| compound | symmetry | method | result | lab value |
|---|---|---|---|---|
| Sc<sub>2</sub>SbO | Pmmn, no. 59 | Ziman's formula (on r²SCAN's electron-phonon coupling, with PBEsol's spin-orbit correction) | (1/ρ)(dρ/dT) of the phonon-limited resistivity at 300 K in r2SCAN with any SOC correction 0.386 % per K | - |
| magnesium aluminate spinel | - | DFT-r2SCAN | mean linear thermal expansion coefficient at 300 K within the full quasi-harmonic approximation (r2SCAN) 5.8 ppm/°C; fraction of the positive contribution to thermal expansion canceled by modes with negative Grüneisen parameters at 300 K (r2SCAN) 2 % | linear thermal expansion coefficient = 9 10⁻⁶/K (single crystal) |
| HfZr<sub>4</sub>C<sub>5</sub> | I4/m, no. 87 | a learned potential, quasi-harmonic to first order, on a structure that the potential relaxed and DFT didn't | direction-averaged linear CTE at 300 K (MLIP) 5.3 ppm/°C; average coefficient of linear thermal expansion between 300 and 1000 K from a machine-learned interatomic potential 6.3 ppm/°C; Grüneisen parameter γ at 300 K (MLIP) 1.55; thermal pressure coefficient αK_T at 300 K (MLIP) 3.74 MPa/K; linear thermal expansion coefficient along the a axis at 300 K from a machine-learning potential 5.3 ppm/°C; coefficient of thermal expansion in the b direction at 300 K calculated with a machine learning interatomic potential 5.3 ppm/°C | - |
| CuTaS<sub>3</sub> | Pnma, no. 62 | HSE06+D3 | atomic volume 19 Å³ per atom | volume = 19.80 Å³/atom (diffraction) |